Calculated properties

ordered In0.75Ga0.25Sb (P3m1, #156) by PBEsol → cell length a 4.527 Å, c 14.93 Å
ordered Sn0.25Si0.25Ge0.5 (P-4m2, #115), neutral Si_i, 32-atom cell, from the pure elements by PBEsol → defect formation enthalpy ΔHf 2.80 eV
ordered Cd0.5Zn0.5O (Pmc2_1, #26) by PBE → ΔEf -1.21 eV/atom
Cu2InScO4 (P2/m, #10), Cd_In, 1 in 4 by PBEsol → energy of substitution 1.71 eV
ordered Ga0.2Al0.8As (100) surface (Imm2, #44), 6.0 Å film by PBE → theoretical direct band gap 0.569 eV
LaIr3B2 (P6/mmm) by r2SCAN → cell length a 5.570 Å, c 3.100 Å [experiment: a = 5.546, c = 3.115 Å (300 K, powder XRD)]
ordered Mg0.5Zn0.5H2O2 (P2/m, #10), 2D sheet, 1 layer by PBE+D3(BJ) → ΔEf -1.43 eV/atom
CsO2 (I4/mmm, #139), neutral V_O, under -2% of biaxial strain in the (001) plane, 24-atom cell, Cs-rich by LDA (remark: doubtful: it includes the strain energy of another functional's geometry) → defect formation enthalpy ΔHf 0.65 eV
IrInBi (F-43m, #216) by TPSS → electronic DOS in a window of about ±0.4 eV centered on the Fermi energy 0.478 states/eV per atom
FeSi-type RhSn by PBEsol → electronic DOS in a window of about ±0.2 eV centered on the Fermi energy 0.277 states/eV per atom
BaCuP (P6_3/mmc, #194), neutral V_Cu, 24-atom cell, from the pure elements by SevenNet-l3i5 (machine-learned potential) → defect formation enthalpy ΔHf 0.44 eV
TiNbAl6 (C2/m), neutral H interstitial, 24-atom cell by PBE → electronic DOS in a window of about ±0.4 eV centered on the Fermi energy 0.259 states/eV per atom
Sr6In12PbAs11 (P31m, #157) by SCAN (remark: doubtful: the moment doesn't fit the electron count, so bands are partly filled on this k-mesh) → maximum atom-resolved spin moment 0.116 μB
NbWSe2Te2 (P3m1, #156) by PBE+D3(BJ) → electronic DOS in a window of about ±0.4 eV centered on the Fermi energy 0.468 states/eV per atom
Fe2CoPd (Cmcm) by PBEsol → total magnetic moment per atom 1.84 Bohr magnetons per atom
ordered Pb2Hf0.5Zr0.5SnO6 (Amm2, #38) by WC (remark: doubtful: it includes the strain energy of another functional's geometry) → mixing enthalpy with respect to Pmm2 Pb2HfSnO6 and Pmm2 Pb2ZrSnO6 0.039 meV atom⁻¹
Fe5PtNi4 (110) surface (Pmmm, #47), 8.4 Å film by r2SCAN → electronic DOS in a window of about ±0.2 eV centered on the Fermi energy 0.722 states/eV per atom, spin polarisation near the Fermi level -58.63 %, maximum atom-resolved spin moment 3.249 μB
In2AlSb2As (11-20) surface (P3m1, #156), 6.6 Å film by HSE06 → E_vac − E_CBM 4.50 eV
ordered Mg0.5Zn0.5S0.75Se0.25 (P3m1, #156), Sb_Se, under +1.6% of biaxial strain in the (0001) plane (on the ordered crystal's own axes), 1 in 4 by PBEsol → energy of substitution 2.40 eV
ordered HfGe0.5Si0.5O4 (I-4, #82), Nb_Hf (site 2 of 2), 1 in 4 by mBJ → net spin magnetic moment per cell 1 μB, maximum atom-resolved spin moment 0.861 μB
ordered SrHf0.5Zr0.5O3 (I4/m, #87) by PBEsol → ΔEf -3.46 eV/atom
K2Au3 (Immm) by r2SCAN → electronic DOS in a window of about ±0.2 eV centered on the Fermi energy 0.197 states/eV per atom
Sr2ZrSnO6 (I4/m, #87) by rigid-ion Morse (force field) → V/N 13.7 A^3/atom
Al3Ga5Te2Se2S4 (P1) by LDA → electron effective mass 0.74 m_e